{"formula": "NiAuAgIn2", "sg": "#156", "xc": "r²SCAN", "mean atomic volume [Å³/atom]": 19.0}
{"formula": "CdV2S6", "sg": "#12", "xc": "rev-vdW-DF2", "mean atomic volume [Å³/atom]": 18.8}
{"formula": "Mn6Fe3Co2Ni", "sg": "#9", "xc": "MACE-MPA-0 (machine-learned potential)", "shear sound speed (polycrystalline) [km/s]": 3.401, "Debye temperature from elastic constants [K]": 511.6}
{"formula": "LaPdCuGa", "sg": "R3m", "xc": "r²SCAN", "mean atomic volume [Å³/atom]": 20.3}
{"formula": "VTi2C2", "sg": "#194", "xc": "LDA", "remark": "doubtful: it includes the strain energy of another functional's geometry", "E_form [eV atom⁻¹]": -0.66}
{"formula": "SrO2", "sg": "#139", "case": "under an applied pressure of 12 GPa", "xc": "LDA", "mean atomic volume [Å³/atom]": 11.9, "measured": "SrO2 (I4/mmm) at ambient pressure: volume 13.76 Å³/atom (diffraction)"}
{"formula": "Ti4CoCu8Al3", "sg": "P4/mmm", "xc": "EAM (force field)", "remark": "doubtful: it relaxed to a cell whose proportions differ from the given one's by over 8%", "min. optical phonon freq. at Γ (imag. as negative) [1/cm]": 36.16}
{"formula": "cubic BaFeO3", "sg": "#221", "case": "+2.4% strain applied along the [001] axis", "xc": "TPSS", "net magnetization [Bohr magnetons per atom]": 0.71, "measured": "unstrained BaFeO3 (cubic perovskite, Pm-3m): saturation moment per atom 0.7 μB (powder, in a saturating field, magnetisation)"}
{"formula": "Pt3Ni7", "sg": "#38", "xc": "PET-OMat-S (machine-learned potential)", "shear modulus (VRH average) [GPa]": 82.86, "polycrystalline Young's modulus (Hill) [GPa]": 219.4, "ν_VRH": 0.324, "vL (polycrystal) [km/s]": 4.877, "shear sound speed (polycrystalline) [km/s]": 2.488, "Debye temperature from elastic constants [K]": 359.0}
{"formula": "MnCdNi2", "sg": "I4/mmm", "case": "on the lattice of MnCdAl2", "xc": "PBEsol", "average distance from each atom to its closest neighbor [Å]": 2.767, "average of the 12 shortest interatomic distances from the Ni site [Å]": 2.789}
{"formula": "Ag2In2GaSn3", "sg": "#21", "case": "biaxial ε∥ = -1%, (100) plane", "xc": "PBEsol", "mean atomic volume [Å³/atom]": 22.4}
{"formula": "AuSnSb", "sg": "#216", "xc": "PET-OMAD-S (machine-learned potential)", "min. optical phonon freq. at Γ (imag. as negative) [1/cm]": 91.69}